First-principles data

crystal  space group  case  theory  remark  result  expt.
F₃Li₆Mn₂O₅  Cc, No. 9  -  r2SCAN+U  -  largest altermagnetic splitting between spin-up and spin-down bands 1.26 eV; average altermagnetic (AM) splitting of opposite-spin bands 0.436 eV; stabilization energy of the best altermagnetic state over the best non-altermagnetic state 7.5 meV per magnetic atom  -
Bi₂CuInO₆  P2/c, No. 13  -  r2SCAN+rVV10  -  ΔEf -1.27 eV/atom  -
Co₈NiPd  P4/m, No. 83  double counting: fixed, bands: pbesol, kelvin: 600  PBEsol+DMFT at 600 K with a fixed double counting  -  percentage of magnetic-ion-derived states at the poorer edge of the DMFT gap Eg, reported as 0 if Eg is zero or set by a wide band 0.00 %; site-averaged persistent magnetic moment μ_Co in DMFT 1.25 Bohr magnetons  -
Fe₂O₆U  P-31m, No. 162  transition: Néel  HSE06 fit to orders  -  Weiss temperature θ from exchange constants fitted to HSE06 spin-configuration energies 13 K  -
BiIMg₂(110)  I-42d, No. 122  -  r2SCAN+rVV10  -  surface formation energy 0.35 J/m^2  -
GaInO  P2₁/c, No. 14  -  r²SCAN  -  average volume per atom 19.4 Å^3/atom  -
Mn₈ScTi₃  Cm, No. 8  -  r2SCAN+DMFT at 600 K with a fixed double counting, paramagnetic  -  paramagnetic DMFT band gap 0.0 eV; largest instantaneous local magnetic moment along one axis from DMFT 2.29 Bohr magnetons; largest long-lived local moment along one axis in paramagnetic DMFT 0.90 Bohr magnetons  -
YFeIr  Cmcm  -  r²SCAN  -  density ρ 10.79 g/cm3; decomposition energy ΔEd (compound minus competing phases) 38 meV per atom; atomisation energy per atom 5.86 eV/atom; DOS at EF 0.55 per eV per atom  -
La₃O₄  P-3m1, No. 164  -  r²SCAN  -  density ρ 6.46 g/cm3; atomisation energy per atom 6.81 eV/atom; DOS at EF 0.053 per eV per atom  -
Bi₂KO₆V  Cc, No. 9  -  r2SCAN+rVV10  with spin-orbit coupling  decomposition energy ΔEd (compound minus competing phases) 31 meV per atom  -
Zn2AlO2(AsO4)  Pmn21  -  r2SCAN+rVV10  -  computed energy band gap 1.98 eV  -
Au2RuO5  C2/m  -  r²SCAN  -  computed energy band gap 0.47 eV  -
As₈CdPb  P-1, No. 2  -  r2SCAN+rVV10  -  net magnetic moment μ 0.00 μB/atom  -
Ga2Si  C2  -  r²SCAN  -  computed energy band gap 0.00 eV  -
AgBSe₂  I-42d, No. 122  -  HSE06  -  computed minimum direct band gap 2.62 eV  -
O₂PdRb₃  P4₁2₁2, No. 92  double counting: following, kelvin: 600  PBEsol+DMFT at 600 K  -  magnetic-ion contribution to the states at the poorer edge of that gap 50 %  -
Cu₃O₆V  P-1, No. 2  -  r²SCAN  -  average volume per atom 11.9 Å^3/atom  -
As₂Pd  Pnnm, No. 58  no spin  r2SCAN+rVV10  -  average volume per atom 18.6 Å^3/atom  As2Pd (Pa-3): volume 17.81 Å³/atom (diffraction)
Be₃Mn  P-4m2, No. 115  -  r²SCAN  -  shear modulus 147 GPa; Young's modulus of elasticity 309 GPa  -
Co₂Fe₂HfSc₃Sn₄  Pm, No. 6  -  r²SCAN  -  ΔEf -0.35 eV/atom  -
CuO₈Os₃  Cmmm, No. 65  -  r2SCAN+U  the magnetic order is undecided  largest atomic magnetic moment 0.63 Bohr magnetons; magnetisation μ0M 0.10 T; modulus of the electron spin polarization P(EF) 65 %  -
GaIr₂Mn  P4/mmm, No. 123  -  PBEsol  -  net magnetic moment μ 0.00 μB/atom  -
Fe₁₀O₃₀V₉  P1, No. 1  -  r2SCAN+U  -  density ρ 4.95 g/cm3; decomposition energy ΔEd (compound minus competing phases) 41 meV per atom  -
Li23PdTe12  P-4m2  -  r²SCAN  -  average volume per atom 22.8 Å^3/atom  -
CuNi₅SbSe₂  I-4m2, No. 119  -  r²SCAN  -  shear modulus 31 GPa; Young's modulus of elasticity 85 GPa  -
TlSbSeS  P21/m  -  G0W0 with spin-orbit coupling  -  computed energy band gap 0.45 eV  -
CuLa₅O₇S₅Ti₂  Pmm2, No. 25  -  r²SCAN  -  density ρ 5.19 g/cm3; decomposition energy ΔEd (compound minus competing phases) 157 meV per atom; atomisation energy per atom 6.22 eV/atom; DOS at EF 0.26 per eV per atom  -
C₂La₂Tc  Pnma, No. 62  -  r²SCAN  -  net magnetic moment μ 0.00 μB/atom  -
Ba2CrRuO6  P-6m2  -  r²SCAN  -  shear modulus 67 GPa; Young's modulus of elasticity 169 GPa  -
MgS₄Sc₂  C2/m, No. 12  -  HSE06  -  computed energy band gap 1.69 eV  MgS4Sc2 (Fd-3m): band gap 3.0 eV (powder, 300 K, optical)
Cu₅O₄Sc  P4/mmm, No. 123  -  r²SCAN  -  ΔEf -1.11 eV/atom  -
Ca₂Sn  P-62m, No. 189  start: HSE06  G0W0 from HSE06 with spin-orbit coupling  -  E_inv (G0W0, negative for inverted bands) 0.61 eV  -